AlTaNb (Imma) (on the lattice of NbWAl) was studied in hybrid DFT (HSE06), where its density of states within about 0.2 eV of the Fermi energy equals 0.513 states/eV per atom.

Within rVV10, Ga7InSe6S2 (P3m1) (+2% uniaxial strain along [11-20], other dimensions held) is found to have a strain energy per atom of 2.572 meV per atom and a uniaxial stress (tension positive) of 1.587 GPa.

Hf2SnS3Se3 (R3) (on the lattice of Hf2TiS3Se3) was studied in r²SCAN+rVV10 (remark: without LO-TO splitting), where its highest optical phonon frequency at Γ equals 333 cm-1.

Experimentally, SiP (Cmc21) has a volume of 20.64 Å³/atom (293 K, diffraction). SiP (R3m) was studied in rVV10 (remark: doubtful: it relaxed to a cell whose proportions differ from the given one's by over 8%), where its cell volume per atom equals 21 Å³/atom.